Computed values

crystal	space group	system	method	remark	result	expt.
B19 VPt	Pmma	-	DFT (LDA)	-	volume per atom 13.5 Å^3/atom	VPt (P4/mmm): volume 14.08 Å³/atom (diffraction)
ordered Cs2Zn0.5Cd0.5SbH	Pm	+0.5% strain applied along the [001] axis	DFT-PBEsol	-	volume per atom 36.0 Å^3/atom	-
Fe2MnPd	Fm-3m	-	MS-PBEl	-	DOS within ~0.2 eV of E_F 0.917 states/eV per atom; mean Fermi speed 2.950 10⁵ m/s; spin polarization near the Fermi level -70.69 %; maximum local spin moment 3.213 Bohr magnetons	-
Fe3NiN4	P-43m	-	PBEsol+DMFT	-	maximum PM-phase persistent d-shell moment 0.291 Bohr magnetons; largest instantaneous d-electron local moment 1.899 Bohr magnetons; mass enhancement factor 1.446	-
ordered Mg0.5Cd0.5Te0.5Se0.5	P4/mmm	-	PET-OMat-S (machine-learned potential)	-	E_f -0.65 eV atom⁻¹	-
USbAs	P4/nmm	-	DFT (r2SCAN)	-	net magnetic moment μ 0.61 Bohr magnetons per atom	-
Co3Ni	P4/mmm	-	DFT-PBEsol	-	orbital moment of the most magnetic element 0.069 Bohr magnetons; isotropic shear modulus μ (Hill approximation) 115.0 GPa; E_VRH 297.1 GPa; ν (Hill average) 0.292; polycrystalline longitudinal elastic wave velocity v_l 6.458 km s⁻¹; transverse sound velocity v_t of the polycrystalline aggregate 3.499 km s⁻¹	-
CaPb4S5	I4/m	-	HSEsol	-	calculated direct gap E_g,dir 1.556 eV; median optical excitation energy 3.860 eV	-
C4H3BrN2	P2_1/c	under 2 GPa	rVV10	-	m_h* (harmonic average over directions) 1.587 m_e	-
C12H12O4	C2/m	at 3 GPa	HSE06+D3(BJ)	-	min. optical phonon freq. at Γ (imag. as negative) 38.96 cm^-1	-
Au5Zn4Ge	P4/mmm	under 4 GPa	HISS	-	volume per atom 15.7 Å^3/atom	-
Cu2As2SeS	Pc	-	HSE06+D3(BJ)	-	calculated energy gap 0.00 eV	-
LuLi6Se8	Fm-3m	-	DFT-PBEsol	-	min. optical phonon freq. at Γ (imag. as negative) -128.1 cm^-1	-
Mo2AlN	P6_3/mmc	(11-20)-plane biaxial strain: +2%, cell clamped out of plane	WC	-	DOS within ~0.2 eV of E_F 0.727 states/eV per atom	-
Cr2TaNbC4	P2/m	-	DFT (r2SCAN)	-	net magnetic moment μ 0.57 Bohr magnetons per atom	-
C12H28NiP2Se4	P2_1/c	under 1.5 GPa	hybrid DFT (HSE06)	-	electron effective mass 2.18 m_e	-
Se	C2/m	at 8 GPa	rVV10	doubtful: the k-mesh, or the interpolation on it, may be too coarse	density 5.934 g/cm³; avg. NN distance r_NN 2.285 Å; shortest interatomic distance involving Se 2.285 Å	Se (hexagonal (metallic), P3121) at ambient pressure: density 4.79 g/cm³
Cd4MnPd5	P4/mmm	no spin	hybrid DFT (HSE06)	doubtful: the cell isn't fully relaxed	calculated energy gap 0.00 eV	-
Ta3W3Cr2	Immm	using the Ta3W3Mo2 cell parameters	hybrid DFT (HSE06)	-	DOS within ~0.2 eV of E_F 0.499 states/eV per atom	-
NbRuSi	Pnma	-	PET-OMat-S (machine-learned potential)	-	isotropic shear modulus μ (Hill approximation) 88.60 GPa; E_VRH 234.0 GPa; ν (Hill average) 0.321; polycrystalline longitudinal elastic wave velocity v_l 6.402 km s⁻¹; transverse sound velocity v_t of the polycrystalline aggregate 3.289 km s⁻¹; Debye temperature from elastic constants 444.6 K	-
Al7PSb6	I-4m2	+0.5% uniaxial strain along [100]	hybrid DFT (HSE06)	-	lattice parameter c 42.35 Å; density 4.027 g/cm³; avg. NN distance r_NN 2.617 Å; minimum distance from P to its nearest neighbors 2.474 Å; d_max from P to its first coordination shell 2.480 Å; mean ε_trans -0.126 %	-
YGa2Sb	P4/mmm	-	DFT (r2SCAN)	-	E_f -0.52 eV atom⁻¹	-
WC	P4/nmm	-	hybrid DFT (HSE06)	-	calculated energy gap 0.00 eV	WC (P-6m2): band gap 0 eV (a metal, no gap)
SbAlBr6	C2/m	-	GW (G0W0@r2SCAN)	-	calculated energy gap 4.82 eV	-
ZrNiSi3	Cmmm	under 3 GPa	HISS+SOC	-	DOS within ~0.2 eV of E_F 0.157 states/eV per atom	-
Ca3NiMnO6	R-3c	biaxially strained by -2.4% in the (11-20) plane	MACE-MPA-0 (machine-learned potential)	not the ground state	strain-induced change in total energy 10.97 meV/atom; direction-averaged in-plane stress σ_ip (positive for tension) -6.442 GPa	-
Ni3Au2Zn3	P-4m2	+0.75% strain applied along the [001] axis	WC	-	DOS within ~0.2 eV of E_F 0.412 states/eV per atom	-
Lu8O8H7F	R3m	at 15 GPa	hybrid DFT (HSE06)	-	calculated direct gap E_g,dir 4.374 eV; m_h* (harmonic average over directions) 1.119 m_e	-
BaPbZr2O6	Amm2	-	DFT-PBEsol	-	transverse sound velocity v_t of the polycrystalline aggregate 3.174 km s⁻¹; Debye temperature from elastic constants 431.7 K	-
ordered Cd0.5Hg0.5Se0.5Te0.5	Pmm2	-	HSEsol	-	calculated direct gap E_g,dir 0.426 eV	-
BeCu2GeS4	I-4	-	rSCAN	doubtful: it includes the strain energy of another functional's geometry	E_f -0.64 eV atom⁻¹	-
AgCdGaTe2Se	Cc	-3% biaxial strain in the (100) plane	PBEsol0	-	calculated energy gap 1.55 eV	-